DFT (PBEsol) run on Ba₃CaS₄ (space group P4/mmm, #123), on the lattice of Ba3CaSe4 finished: lowest optical phonon at the zone centre (negative if imaginary) = -74.92 cm⁻¹, mean electronic relative permittivity = 4.816, long-wavelength refractive index (mean over directions) = 2.195, birefringence (extraordinary less ordinary index) = 0.001
hybrid DFT (HSE06) run on La₂S₃ (space group R3̄c, #167) finished: calculated smallest direct gap = 3.691 eV [experiment: La2S3 (γ, Th3P4-defect structure, I-43d): optical gap = 2.8 eV]
DFT-LDA run on NaBaCaAgBr6 (space group R3) finished: formation energy = -1.88 eV per atom
MACE-MPA-0 (machine-learned potential) run on Ag2CuAsTe4 (space group I-4) finished: bulk modulus = 37 GPa
PET-MAD-S 1.6 (machine-learned potential) run on ZnPdAu₆ (space group I4/mmm, #139) finished: shear modulus (Hill average) = 24.14 GPa, Young's modulus (Hill average) = 67.84 GPa, elastic constant C11 = 141.2 GPa, elastic constant C12 = 113.2 GPa, elastic constant C13 = 106.8 GPa, elastic constant C33 = 139.8 GPa
AM05 run on high-pressure clinoenstatite (MgSiO3) (space group C2/c) finished: volume = 10.2 Å³ per atom [experiment: MgSiO3 (Pbca): volume = 10.41 Å³/atom (diffraction)]
r²SCANh+SOC run on In₄P₂AsSb (space group P3m1, #156), -1% biaxial strain in the (0001) plane finished: volume = 28.0 Å³ per atom
hybrid DFT (HSE06) run on AgNiP (space group P6̄m2, #187) finished: formation energy = 0.00 eV per atom
DFT-LDA run on NiCo₃ (space group Pm3̄m, #221) (remark: without LO-TO splitting) finished: highest zone-center phonon frequency = 268 cm⁻¹
RS-DDH run on In₃GaSe₄ (space group R3m, #160) finished: calculated smallest direct gap = 1.156 eV
DFT (r2SCAN) run on SrPbCu2As2 (space group P-3m1), on the lattice of SrBaCu2As2 finished: mean distance to the nearest neighbour = 2.748 Å, mean distance from the Pb site to its 12 nearest neighbours = 3.303 Å
DFT-LDA run on Ba2CoAuN (space group P4/mmm), at 1.5 GPa finished: volume = 21.4 Å³ per atom
DFT (r2SCAN) run on La₂YLuO₆ (space group P2₁/c, #14) finished: static dielectric constant = 34.9
DFT (r2SCAN) run on HfRuIr₆ (space group P4/mmm, #123) finished: formation energy = -0.38 eV per atom
hybrid DFT (HSE06) run on HfMoGaC (space group P-3m1) finished: calculated band gap = 0.00 eV
hybrid DFT (HSE06) run on Y₄PdZn₂Al (space group R3̄m, #166) finished: calculated band gap = 0.00 eV